PBE predicts that the antiferrodistortive strontium titanium trioxide(100) surface (5.6 Å thick film) has an electron affinity (EA) of 2.35 eV. When SrTiO3 (perovskite, Pm-3m) is measured, the electron affinity is 4.1 eV (single crystal).

PBE gives the Ga2AlP2As(010) surface (space group Imm2, orthorhombic) (5.9 Å thick film) an electron affinity (EA) of 5.13 eV.

PBE gives the lutetium(III) fluoride(0001) surface (space group P-3c1, trigonal) (3.4 Å thick film) an electron affinity (EA) of 2.66 eV.

PBEsol gives the plumbous chloride(110) surface (space group Fm-3m, cubic) (7.3 Å thick film) an electron affinity (EA) of 3.44 eV.

HSE06@PBE gives a sheet of Sb2SeTe2 (space group Pm) (1 layer) (remark: doubtful) an electron affinity (EA) of 4.20 eV.

r2SCAN+rVV10 predicts that a sheet of boron nitride (space group P-6m2, hexagonal) (5 ML) has an electron affinity (EA) of 1.12 eV. Measurements on BN (cubic, F-43m) find an electron affinity of -0.3 eV.

r²SCAN predicts that a sheet of HfZrS4 (space group P2/m, monoclinic) (1L) has an electron affinity (EA) of 5.26 eV.

PBEsol predicts that the (11-20) surface of HgZnTe2 (space group R3m) (8.9 Å film) has an electron affinity (EA) of 3.96 eV.

HSE06@PBE predicts that the aluminium nitride(10-10) surface (13.6 Å thick film) has an electron affinity (EA) of 2.63 eV. As measured, AlN (P63mc) has an electron affinity of 1.9 eV.

PBE gives the (11-20) surface of InGaNAs (space group P3m1) (3.7 Å film) an electron affinity (EA) of 3.82 eV.

r²SCAN gives the gamma-copper monoiodide(110) surface (space group F-43m, cubic) (10.6 Å thick film) an electron affinity (EA) of 2.79 eV. As measured, CuI (F-43m) has an electron affinity of 2.1 eV.

LDA gives the SnSiO4(100) surface (space group P-421m, tetragonal) (8.9 Å thick film) an electron affinity (EA) of 5.96 eV.

PBEsol gives the (0001) surface of β-Ge3N4 (space group P63/m) (6.2 Å film) an electron affinity (EA) of 5.25 eV.

PBE gives a (110) film of muriate of potash (about 9 Å thick, with cesium in place of the outermost potassium) an electron affinity (EA) of 0.99 eV.

PBE predicts that the GaBNP(11-20) surface (space group R3m, rhombohedral) (6.4 Å thick film) has an electron affinity (EA) of 4.03 eV.

HSE06@PBE gives a (0001) film of dirhodium trisulfide (about 8 Å thick, with indium in place of the outermost rhodium) an electron affinity (EA) of 4.05 eV.